{"compound": "Pd6Pt2Al", "space_group": "C2/m", "method": "r²SCAN", "imaginary dielectric function ε_2 (interband only) at 3 eV": 11, "imaginary dielectric function ε_2 (interband only) at 5 eV": 5.2}
{"compound": "monoclinic Fe8Co2Ge", "space_group": "C2/m", "method": "r2SCAN + SOC", "anisotropy constant K [MJ/m³]": 1.25, "magnetic anisotropy energy (MAE) [meV per magnetic atom]": 0.10, "anisotropy field [T]": 1.4, "dimensionless magnetic hardness (κ)": 0.56, "upper bound on (BH)_max [kJ/m³]": 1002, "net spin magnetization [T]": 2.24}
{"compound": "cubic TlHg2UCl6", "space_group": "Fm-3m", "method": "r2SCAN+U", "density of states effective mass for electrons [mₑ]": 18, "conduction band effective density of states N_c at 300 K [cm^-3]": 2e+21, "energy separation to the next conduction band of the same spin [eV]": 0.00, "hole effective mass m_h* [mₑ]": 5.7, "m*_DOS,h [mₑ]": 15, "effective density of states for holes at T = 300 K [cm^-3]": 1.4e+21}
{"compound": "tetragonal Sc5Sb4Te", "space_group": "I4/m", "method": "r2SCAN+rVV10", "shortest Sc–Sb bond length [Å]": 2.89, "shortest Sc–Te bond length [Å]": 2.93}
{"compound": "Hf4CN3", "space_group": "R-3m", "method": "r²SCAN", "imaginary dielectric function ε_2 (interband only) at 3 eV": 2.3, "imaginary dielectric function ε_2 (interband only) at 5 eV": 5.2}
{"compound": "MnP-type PdSi", "space_group": "Pnma", "method": "r²SCAN", "cell volume per atom [Å^3/atom]": 14.8, "measured": "volume 14.65 Å³/atom (diffraction)"}
{"compound": "cryolite-type Na3ScF6", "method": "r²SCAN", "shear elastic modulus [GPa]": 25.7, "elastic modulus [GPa]": 65.6, "Poisson's coefficient ν": 0.28, "density ρ [g/cm³]": 2.94, "B [GPa]": 48.4, "universal anisotropy index A^U": 0.19, "measured": "density 2.87 g/cm³ (β, X-ray density, X-ray diffraction), bulk modulus 46 GPa (single crystal, high-pressure single-crystal X-ray diffraction)"}
{"compound": "Y4Pd12Zn", "space_group": "Im-3m", "method": "r²SCAN", "remark": "metallic, and in good metals electrons carry most of the heat", "Pugh's ratio B/G": 3.23, "longitudinal acoustic velocity [km s⁻¹]": 4.50, "sound velocity v_T (shear mode) [km s⁻¹]": 2.11, "average speed of sound [km s⁻¹]": 2.37, "Debye temperature θ_D [K]": 273, "amorphous limit of the lattice thermal conductivity [W/mK]": 0.72}
{"compound": "monoclinic C10H13N3O7", "space_group": "P21", "method": "r2SCAN+rVV10 shifted to the HSE06 gap", "refractive index n (λ → ∞)": 1.66, "ε_inf": 2.76, "n(589 nm)": 1.70, "long-wavelength birefringence": 0.225, "optical birefringence at 589 nm": 0.266, "V_d": 23}
{"compound": "orthorhombic Y2Ni2Au", "space_group": "Cmmm", "method": "r²SCAN", "imaginary dielectric function ε_2 (interband only) at 0.5 eV": 52, "imaginary dielectric function ε_2 (interband only) at 0.75 eV": 32, "imaginary dielectric function ε_2 (interband only) at 1 eV": 28, "imaginary dielectric function ε_2 (interband only) at 1.25 eV": 23, "imaginary dielectric function ε_2 (interband only) at 1.5 eV": 21, "imaginary dielectric function ε_2 (interband only) at 2 eV": 17}
{"compound": "orthorhombic Mg2Rh3In3", "space_group": "Immm", "method": "r²SCAN", "R at λ = 450 nm [%]": 45, "R at λ = 550 nm [%]": 48, "R at λ = 633 nm [%]": 52, "R at λ = 650 nm [%]": 52}
{"compound": "tetragonal BaPtZn2P", "space_group": "I4mm", "method": "r²SCAN", "absorption cross section per particle volume (C_abs/V) for a small sphere immersed in water, 400 to 700 nm [μm²/μm³]": 14, "absorption cross section per particle volume (C_abs/V) for a small sphere immersed in water, 700 to 1350 nm [μm²/μm³]": 10}